First-principles data

When Al3PAs2 [I-4m2] is calculated with PBE+D3(BJ), the heat of formation is -0.46 eV/atom.

We ran PBEsol on an atomically thin sheet of tin(II) selenide (SnSe) and found that its conduction band minimum below the vacuum level is 3.54 eV.

We ran r2SCAN on NaH2N [P42/ncm] and found that its calculated lowest direct bandgap is 3.028 eV.

We ran r2SCAN on Al2Zr4CN [P-3m1] (under biaxial strain of +2.4% in the (0001) plane) and found that its calculated energy gap is 0.00 eV.

We ran LAK on SiGe [R-3m] and found that its hole effective mass (harmonic mean over directions) is 0.149 m_e.

When BN [F-43m] (at 6 GPa) is calculated with revPBE, the V/N is 5.9 Å3/atom. In experiments on BN (F-43m) at ambient pressure, the volume is 5.91 Å³/atom (diffraction).

We ran revPBE+D3(BJ) on Cs2FBr [R-3m] (at the lattice parameters of Cs2FCl) and found that its calculated energy gap is 4.83 eV.

When SnPbBr4 [P2/m] (+5.4% shear strain between [010] and [001]) is calculated with rVV10, the calculated lowest direct bandgap is 1.902 eV.

We ran PBE0 on bismuth telluride chloride (BiTeCl) [P63mc] and found that its calculated energy gap is 2.38 eV. In experiments on it, the band gap is 0.77 eV (an absorption edge that doping may raise slightly, at 5 K, by infrared transmission, on thin flakes).

We ran PBEsol on potassium antimonide (K3Sb) [P63/mmc] (under biaxial strain of +1% in the (0001) plane) and found that its V/N is 42.7 Å3/atom. In the lab, unstrained K3Sb (P63/mmc) shows a volume of 42.02 Å³/atom (diffraction).

We ran rSCAN on the yttrium scandium indium nitride Y2ScInN4 [P2/m] and found that its calculated lowest direct bandgap is 1.194 eV.

When an atomically thin sheet of stannic oxide (SnO2) is calculated with PBEsol, the conduction band minimum below the vacuum level is 5.62 eV.

When alpha-silicon nitride [P31c] (under biaxial strain of +0.5% in the (0001) plane) is calculated with PBE (remark: doubtful), the hole effective mass (harmonic mean over directions) is 1.395 m_e.

We ran revTPSS on the tantalum tungsten chromium phosphide TaWCr2P4 [Amm2] and found that its electronic DOS in a window of about ±0.2 eV centered on the Fermi energy is 0.412 states/eV per atom.

When ThNi2 intermetallic [P6/mmm] is calculated with rVV10, the V/N is 18.8 Å3/atom. As measured, ThNi2 (P6/mmm) has a volume of 17.50 Å³/atom (diffraction).

We ran SevenNet-0 (machine-learned potential) on ZrTaC2 [P4/mmm] and found that its heat of formation is -0.76 eV/atom.